Simulation summary

Q: What does PET-OMat-S (machine-learned potential) give for FeCoNi3 (Cmcm, no. 63)?
A: The K0 is 182 GPa.

When unstrained ZnAl2O4 (Fd-3m) is measured, the volume is 9.46 Å³/atom (diffraction).
Q: What does PET-OMat-S (machine-learned potential) give for zinc aluminate spinel (Fd-3m, no. 227) (+1% uniaxial strain along [110])?
A: The mean atomic volume is 9.8 Å3/atom.

Q: What does r2SCAN+D3(BJ)-ATM give for C4H10N4Te2 (P-1, no. 2) (at 4 GPa)?
A: The calculated minimum vertical band gap is 2.047 eV.

In the lab, unstrained Li2CN2 (I4/mmm) shows a highest zone-centre phonon of 2035 cm⁻¹ (powder, diffuse-reflectance FTIR).
Task: estimate the LDA result for Li2CN2 (I4/mmm) (-0.5% biaxial strain in the (001) plane) (remark: without LO-TO splitting).
Answer: maximum zone-center phonon frequency (no LO-TO splitting) 2100 cm-1

Task: estimate the r2SCAN result for Mn3Sn (Fm-3m, no. 225) (remark: not the ground state).
Answer: ρ_calc 7.237 g cm⁻³, average distance from each atom to its closest neighbor 2.764 Å, unit-cell edge length a 6.384 Å and shortest interatomic distance involving Sn 2.764 Å

Q: What does rVV10 give for SnW3Se5Te3 (P3m1, no. 156)?
A: The formation enthalpy is -0.03 eV per atom.

Q: What does vdW-DF give for Hg3ZnS2Se2 (P3m1, no. 156)?
A: The formation enthalpy is -0.49 eV per atom.

Task: estimate the optPBE-vdW result for Ag2MgSnSe2Te2 (C2).
Answer: formation enthalpy -0.39 eV per atom

Q: What does HSE06 give for BeCd5S4Te2 (P3m1, no. 156)?
A: The formation enthalpy is -0.66 eV per atom.

Task: estimate the PBEsol result for Ti5In (Cmmm, no. 65).
Answer: density of states within about 0.2 eV of the Fermi energy 1.347 states/eV per atom

Q: What does LDA give for BaSr2Hg4 (Immm, no. 71)?
A: The density of states within about 0.2 eV of the Fermi energy is 0.649 states/eV per atom.

Task: estimate the SevenNet-l3i5+D3(BJ) (machine-learned potential) result for Cs3SbO4 (Imm2, no. 44).
Answer: mean atomic volume 26.4 Å3/atom

Q: What does HSE06+D3 give for C6H14N2 (P21/c) (+2.25% biaxial strain in the (001) plane)?
A: The calculated minimum vertical band gap is 5.828 eV and the hole effective mass (harmonic mean over directions) is 2.180 m_0.

As measured, unstrained In2O3 (Ia-3) has a refractive index of 2.043 (single crystal, at 800 nm).
Q: What does HSE06+BSE give for rhombohedral indium sesquioxide (-4.5% uniaxial strain along [1-100], other dimensions held)?
A: The n at 589 nm including e–h interaction is 2.126.

Task: estimate the r2SCAN+D3(BJ) result for POF (P21, no. 4) (+2.4% uniaxial strain along [001]).
Answer: mean atomic volume 15.7 Å3/atom

Q: What does HSE06 give for Cu2FeGeSe4 (Pmn21, no. 31) (remark: not the ground state)?
A: The highest spin moment of any atom is 3.509 μ_B.

Q: What does r2SCAN+D3(BJ) give for Sb3S3O2 (I4/mmm, no. 139) (-3% biaxial strain in the (001) plane)?
A: The lattice strain perpendicular to the (001) planes is 2.316 %.

As measured, TiNi3 (D024, P63/mmc) has a formation enthalpy of -140 kJ/mol, or -0.363 eV/atom.
Task: estimate the BEEF-vdW result for γ′-TiNi3.
Answer: formation enthalpy -0.45 eV per atom

Q: What does PET-OMAD-S (machine-learned potential) give for In6N5As (P31m) (-1.6% uniaxial strain along [11-20])?
A: The mean atomic volume is 17.1 Å3/atom.

Task: estimate the PBEsol result for Cs2LiVI6 (P-3m1, no. 164) (+2% uniaxial strain along [0001]).
Answer: mean atomic volume 38.2 Å3/atom

Q: What does HSE06 give for Ni8CuAg (P4/m, no. 83)?
A: The magnetization M is 0.61 μB per atom.

Q: What does PBEsol give for CaCrH6 (R-3, no. 148) (remark: doubtful: the cell is unstable against strain in DFT)?
A: The elastic stiffness coefficient c11 is 91.46 GPa, the elastic stiffness coefficient c12 is 33.94 GPa, the elastic stiffness coefficient c13 is 32.27 GPa, the elastic stiffness coefficient c33 is 47.24 GPa and the elastic stiffness coefficient c44 is -20.30 GPa.

Task: estimate the BLYP result for InGeP (R3m, no. 160) (remark: doubtful: it includes the strain energy of another functional's geometry).
Answer: relative total energy (P63mc phase taken as zero) -26.34 meV/atom

Q: What does MACE-MPA-0 (machine-learned potential) give for MnRu2Zn (Fm-3m, no. 225) (remark: not the ground state)?
A: The K0 is 211 GPa.